Crystal; Space group; System; Functional; Remark; Result; experimental value
VCuSSe; Pmm2, No. 25; -0.5% biaxial strain in the (001) plane; PET-OMat-S (machine-learned potential); -; "strain energy 0.174 meV/atom; ⟨σ∥⟩ (tension positive) -0.268 GPa"; -
hexagonal Na3Bi; P63/mmc; -; SevenNet-0 (machine-learned potential); -; volume per atom 31.9 Å^3/atom; -
Cr3SnO8; C2/m; at 6 GPa; GGA-PBEsol; -; net magnetization 0.50 μB/atom; -
Pd₆FeMn; P4/mmm, No. 123; +1.5% biaxial strain in the (001) plane; GGA-PBEsol; -; net magnetization 1.08 μB/atom; -
Cu₂HfSrSb₄; P4mm, No. 99; at 2 GPa; GGA-PBE; -; electronic density of states near the Fermi level (within about 0.2 eV) 0.366 states/eV per atom; -
ordered InP₀.₈Sb₀.₂; R3m, No. 160; -2% biaxial strain in the (0001) plane; PET-OMat-S (machine-learned potential); -; "strain energy 7.684 meV/atom; ⟨σ∥⟩ (tension positive) -2.227 GPa"; -
CuAu-ordered AlGaAs2; P-4m2; +1% uniaxial strain along [100]; HSE06; -; calculated energy band gap 1.86 eV; -
Ni2GeSi; Pmm2; +1.5% uniaxial strain along [100]; GGA-PBEsol; -; "electronic density of states near the Fermi level (within about 0.4 eV) 0.294 states/eV per atom; strain energy 0.432 meV/atom; stress along the uniaxial loading direction (positive for tension) 0.606 GPa"; -
AlGa₄As₂Sb₃; R3m, No. 160; -; r²SCAN; doubtful: it includes the strain energy of another functional's geometry; formation enthalpy -0.29 eV atom⁻¹; -
Pb2NbRuO6; P4/mmm; -; GGA-PBE; -; "mass per unit volume 8.877 g/cm3; mean nearest-neighbour (NN) spacing 2.148 Å; a-axis lattice constant 4.052 Å; c-axis lattice parameter 8.023 Å; avg. NN distance at the Ru site (6 neighbors) 2.030 Å"; -
2H-SiC; P6₃mc, No. 186; started as wurtzite; r²SCAN; doubtful: it includes the strain energy of another functional's geometry; energy relative to the R3m phase 3.85 meV/atom; -
SnMoSe₄; P6̄m2, No. 187; on the lattice of MoReSe4; PBE+D3(BJ); -; "mean nearest-neighbour (NN) spacing 2.625 Å; avg. NN distance at the Sn site (6 neighbors) 2.739 Å"; -
P; -; ultrathin sheet, -0.8% biaxial strain in its plane; revPBE; -; ionization energy 5.01 eV; -
Cu₂Cs₂Cl₃Br₃; Cm, No. 8; +0.8% uniaxial strain along [010]; LDA; -; net magnetization 0.00 μB/atom; -
Pt2Pd3Ge2V3; P3m1; -; r²SCAN; -; formation enthalpy -0.11 eV atom⁻¹; -
Pt₂SnTe₆; P3̄m1, No. 164; -2.4% uniaxial strain along [0001]; revPBE; -; electronic density of states near the Fermi level (within about 0.2 eV) 0.441 states/eV per atom; -
FeTiTe₄; P2/m, No. 10; -3% biaxial strain in the (100) plane; rVV10; -; "maximum distance from Fe to its first-shell neighbors 2.697 Å; perpendicular strain ε⊥ along the (100) normal 4.599 %"; -
ordered GeSe₀.₅Te₀.₅; P4/mmm, No. 123; at 0.5 GPa; LDA; -; frequency of the lowest Γ-point optical mode (negative values denote imaginary frequencies) -108.3 1/cm; -
ScLuCl₆; R3, No. 146; -; revPBE; doubtful; CBM effective mass 4.55 m_e; -
fcc Ti; -; -; MS2; -; volume per atom 17.2 Å^3/atom; Ti (P63/mmc): volume 17.66 Å³/atom (diffraction)
L12 Ni₃Pt; -; -; SevenNet-0 (machine-learned potential); without LO-TO splitting; highest-frequency Γ mode without LO–TO splitting 231 1/cm; -
Zn₂MgO₃; P3m1, No. 156; -; LDA; -; harmonic average of the effective mass of holes over crystal directions 0.784 m_e; -
Ti₂SrBaO₆; Fm3̄m, No. 225; +0.75% biaxial strain in the (001) plane; MACE-MPA-0 (machine-learned potential); -; "strain energy 1.422 meV/atom; ⟨σ∥⟩ (tension positive) 2.360 GPa"; -
Sn4SeS7; -; sheet; GGA-PBEsol; -; CBM effective mass 0.36 m_e; -
In3Ga3P4Sb2; P3m1; on the lattice of In3Ga3As4Sb2; GGA-PBEsol; -; calculated energy band gap 0.00 eV; -
rock-salt NaF; -; +0.75% biaxial strain in the (111) plane; GW (G0W0@PBE); -; calculated energy band gap 10.54 eV; unstrained NaF (Fm-3m): band gap 11.0 eV
LiOH; P4/nmm, No. 129; +2% biaxial strain in the (001) plane, other dimensions held; GW (G0W0@PBE); -; calculated minimum direct band gap 7.345 eV; -
zinc-blende CdSe; F4̄3m, No. 216; -; LDA; -; "GH 16.34 GPa; Hill Young's modulus EH 44.81 GPa; C11 70.45 GPa; C12 51.98 GPa; C44 23.93 GPa"; "CdSe (F-43m): Young's modulus 53 GPa (film, on GaSb (211)B substrate, nanoindentation); CdSe (P63mc): shear modulus 15.3 GPa"
Ta₂O₅; Cmmm, No. 65; -3.6% biaxial strain in the (001) plane; HSE06@PBE; -; calculated minimum direct band gap 4.432 eV; unstrained Ta2O5 (Amm2): band gap 4.0 eV (powder, diffuse reflectance)
Ni3SeO6; R3; +0.5% biaxial strain in the (10-10) plane; GGA-PBEsol; not the ground state; net magnetization 0.59 μB/atom; -
SrFe2ZrO6; P4/mmm; at 4 GPa; GGA-PBEsol; -; "a-axis lattice constant 3.680 Å; c-axis lattice parameter 7.410 Å; mass per unit volume 6.397 g/cm3; mean nearest-neighbour (NN) spacing 1.987 Å; distance from zirconium to the closest atom in its first coordination shell 2.412 Å; maximum distance from Zr to its first-shell neighbors 2.602 Å"; -
WNbTe₄; P6̄m2, No. 187; -; rVV10; -; volume per atom 27.3 Å^3/atom; -